Simulation summary

Q: What does PBEsol+SOC give for VNi2Zn in P4/mmm, No. 123 (using the VRu2Zn cell parameters)?
A: The calculated band gap is 0.00 eV.

Q: What does HSE06 hybrid DFT give for Nb7V in I4/mmm, No. 139?
A: The density of states within about 0.2 eV of the Fermi level is 1.208 states/eV per atom.

Task: estimate the PET-OMAD-S (machine-learned potential) result for NbVW2 in Fm-3m.
Answer: volume 15.4 Å³ per atom

Q: What does HSE06 hybrid DFT give for AgPSe in Pnma, No. 62?
A: The density of states within about 0.4 eV of the Fermi level is 0.061 states/eV per atom.

Task: estimate the PET-MAD-S 1.6+D3(BJ) (machine-learned potential) result for AlSiP in P3m1.
Answer: mean lattice thermal conductivity at 300 K 93.20 W/(m K), lattice thermal conductivity across the c axis at 300 K 97.02 W/(m K), lattice thermal conductivity along the c axis at 300 K 85.55 W/(m K) and mean lattice thermal conductivity at 300 K with a single isotope of each element 94.69 W/(m K)

Task: estimate the HSE06+BSE result for InAlO3 in R32, No. 155.
Answer: refractive index at 589 nm with excitons 1.993

Q: What does SevenNet-0 (machine-learned potential) give for Y3RuZn2 in P4/mmm, No. 123?
A: The shear modulus (Hill average) is 25.22 GPa, the Young's modulus (Hill average) is 68.00 GPa, the elastic constant C11 is 115.3 GPa, the elastic constant C12 is 64.03 GPa, the elastic constant C13 is 55.20 GPa and the elastic constant C33 is 96.50 GPa.

Q: What does PET-OMat-S (machine-learned potential) give for La3Cu in P4/mmm, No. 123?
A: The bulk modulus is 31 GPa.

Task: estimate the HSE06 hybrid DFT result for AlRhF6 in R-3, No. 148.
Answer: lowest optical phonon at the zone centre (negative if imaginary) 143.4 cm⁻¹

Task: estimate the PET-OMat-S+D3(BJ) (machine-learned potential) result for In3GaSe2S2 in R3m, No. 160 (under uniaxial strain of -1.5% in the [11-20] direction).
Answer: volume 26.2 Å³ per atom

Q: What does OFR2 give for ScRhPt2 in P4/mmm, No. 123 (under uniaxial strain of +2% in the [100] direction)?
A: The density of states within about 0.2 eV of the Fermi level is 0.841 states/eV per atom, the mean Fermi velocity is 4.211 10⁵ m/s, the energy relative to the unstrained cell is 3.986 meV/atom and the uniaxial stress, positive in tension is 4.323 GPa.

Q: What does DFT (PBEsol) give for Hg5S4Se in I-4, No. 82 (remark: without LO-TO splitting)?
A: The top optical phonon is 274 cm⁻¹.

Q: What does r2SCAN meta-GGA give for MoW3Se12 in R-3, No. 148?
A: The volume is 22.3 Å³ per atom.

Task: estimate the PET-OMat-S (machine-learned potential) result for CaYCuGa in F-43m, No. 216.
Answer: lowest optical phonon at the zone centre (negative if imaginary) 82.16 cm⁻¹

Task: estimate the rVV10 result for antimonselite (Sb2Se3) ((100) plane strained biaxially by -3%, remaining dimensions unchanged).
Answer: lowest optical phonon at the zone centre (negative if imaginary) 17.67 cm⁻¹

Task: estimate the MACE-MPA-0 (machine-learned potential) result for Zn3STe2 in C222, No. 21.
Answer: volume 23.7 Å³ per atom

Q: What does PET-MAD-S 1.6 (machine-learned potential) give for Ga5P3AsSb in R3m (remark: without LO-TO splitting)?
A: The top optical phonon is 372 cm⁻¹.

Task: estimate the DFT (PBEsol) result for AcSCl in F-43m (+0.5% biaxial strain in the (111) plane).
Answer: calculated smallest direct gap 3.705 eV

Q: What does r2SCAN+D3(BJ) give for BSF in P3m1, No. 156?
A: The energy of formation is -1.62 eV per atom.

Q: What does r2SCAN meta-GGA give for TiGaSi in Cmcm, No. 63 (biaxially strained by +2.4% in the (001) plane) (remark: without LO-TO splitting)?
A: The top optical phonon is 400 cm⁻¹.

Q: What does r2SCAN meta-GGA give for Li3ScAs2 in P-3m1, No. 164?
A: The volume is 16.0 Å³ per atom.

Q: What does HSE06 hybrid DFT give for rhombohedral BaTiO3 in R3m (remark: without LO-TO splitting)?
A: The top optical phonon is 563 cm⁻¹.
Experimentally, BaTiO3 (R3m) has a highest zone-centre phonon of 522 cm⁻¹ (single crystal, Raman scattering).

Q: What does DFT (PBEsol) give for NbCuCo4 in F-43m, No. 216?
A: The density of states within about 0.2 eV of the Fermi level is 1.349 states/eV per atom, the spin polarisation near the Fermi level is -54.42 %, the shear modulus (Hill average) is 98.84 GPa, the Young's modulus (Hill average) is 259.3 GPa, the elastic constant C11 is 345.4 GPa and the elastic constant C12 is 171.7 GPa.

Q: What does r2SCAN meta-GGA give for CrGaNb2O8 in C2/m?
A: The energy of formation is -2.51 eV per atom.